Measurements on FeS (P-62c) find a volume of 15.09 Å³/atom (diffraction).
Q: What does r2SCAN give for iron monosulfide in #150?
A: The V/N is 15.0 Å³ per atom.

Q: What does r2SCAN give for Cu2RhTiO6 in #73?
A: The magnetic moment is 0.00 μB/atom.

Q: What does r2SCAN give for Gd2Mg2O5 in P-1?
A: The largest site-resolved magnetic moment is 6.84 μ_B, the magnetic polarization J is 0.00 T and the energy gain of the FM state over the most stable alternative spin configuration is -5 meV per magnetic atom.

Task: estimate the r²SCAN+rVV10 result for HgReCl6 in #151.
Answer: calculated band gap E_g 1.51 eV

Q: What does r²SCAN+rVV10 give for MgRu2O6 in Pbcn?
A: The V/N is 10.6 Å³ per atom.

Q: What does BEEF-vdW give for Ag2PtZrO5 in Pnma (compare: mixture)?
A: The energy of formation ΔE_f at the BEEF-vdW level is -1.342 eV per atom, the BEEF-vdW ensemble spread in E_form is 0.208 eV per atom, the spread of ΔE = E − E(competing-phase mixture) is 25 meV per atom and the share of ensemble functionals that energetically favor it over the mixture of competing phases is 65 %.

Q: What does r²SCANh give for SrFe4O7 in #163?
A: The V/N is 12.7 Å³ per atom.

Q: What does r²SCAN+rVV10 give for the (1-10) surface of AgSbSe in P-1?
A: The E_surf is 0.46 J/m2.

Task: estimate the r2SCAN result for Ti3W2B4C3 in P-6m2.
Answer: V/N 9.4 Å³ per atom

Q: What does r2SCAN give for Zr3Si in #82?
A: The V/N is 20.7 Å³ per atom.

Q: What does r2SCAN give for NiAs-type chromium(II) telluride?
A: The density is 6.28 g cm⁻³, the E_coh is 3.25 eV per atom and the density of states at the Fermi level is 0.375 per eV per atom.

Q: What does r²SCAN+rVV10 give for GeV3OS4 in #12?
A: The magnetic moment is 0.00 μB/atom.

Task: estimate the r²SCAN+rVV10 result for Sc2S5 in #71.
Answer: magnetic moment 0.00 μB/atom

Task: estimate the r2SCAN result for Ag2Cd2Te3 in R-3m.
Answer: density 6.28 g cm⁻³, energy relative to competing phases 113 meV per atom, E_coh 2.35 eV per atom and density of states at the Fermi level 0.09 per eV per atom

Task: estimate the r2SCAN result for Mn2RuAl2Ge in #123.
Answer: largest site-resolved magnetic moment 3.20 μ_B, magnetic polarization J 0.00 T, absolute spin polarisation at the Fermi level 0.00 % and energy gain of the FM state over the most stable alternative spin configuration -193 meV per magnetic atom

Q: What does r²SCAN+U give for NiHf2O5 in #14?
A: The calculated minimum vertical gap between the valence and conduction bands is 3.43 eV.

Task: estimate the DD-r²SCANH with spin-orbit coupling result for ScSbO4 in #13.
Answer: calculated band gap E_g 5.85 eV

Q: What does r²SCAN+U+rVV10 give for TiSO4 in #111?
A: The density is 2.68 g cm⁻³ and the energy relative to competing phases is 113 meV per atom.

Q: What does r2SCAN give for NaFeCuAsTe in P3m1?
A: The calculated minimum vertical gap between the valence and conduction bands is 0.17 eV.

Task: estimate the r2SCAN result for TiW7 in #123.
Answer: V/N 15.8 Å³ per atom

Q: What does r²SCAN+rVV10 give for Sn2Sb2O5 in #14?
A: The V/N is 15.2 Å³ per atom.

Task: estimate the r2SCAN result for Ti6Fe7Zn5 in R-3m (no spin).
Answer: density 7.14 g cm⁻³, E_coh 3.77 eV per atom and density of states at the Fermi level 1.264 per eV per atom

Q: What does r²SCAN+U give for RbFeF4 in Pmmn?
A: The E_form is -2.83 eV per atom.

Q: What does HSE06 give for Fe2MoO6 in #160?
A: The calculated band gap E_g is 3.42 eV.

Task: estimate the PBEsol result for LaCo4Ru in #65.
Answer: G 46 GPa and elastic modulus 125 GPa

Q: What does r2SCAN give for Mn3Pd(001) surface in #59?
A: The E_surf is 1.82 J/m2.

Q: What does r2SCAN give for ordered Ba0.5Ca0.5S in #141?
A: The density is 3.53 g cm⁻³, the energy relative to competing phases is 83 meV per atom and the E_coh is 4.87 eV per atom.

Q: What does r2SCAN give for MgAl2SnO6 in P1?
A: The magnetic moment is 0.00 μB/atom.

Task: estimate the r²SCAN+U result for MgMnO3 ilmenite.
Answer: G 103 GPa and elastic modulus 260 GPa

Q: What does HSE06+MBD give for silicon sesquitelluride in #178 (scheme: MBD, parts: chains)?
A: The interchain binding energy (HSE06+MBD) is 127 meV/Å.

When RbNbO3 (P-1) is measured, the volume is 17.27 Å³/atom (diffraction).
Q: What does r2SCAN give for RbNbO3 in Cc?
A: The V/N is 15.5 Å³ per atom.

Task: estimate the the RPA on a reaction (on r²SCAN's orbitals) result for LiMgH3 in #161.
Answer: reaction energy for H2 release in the random phase approximation 0.81 eV per molecule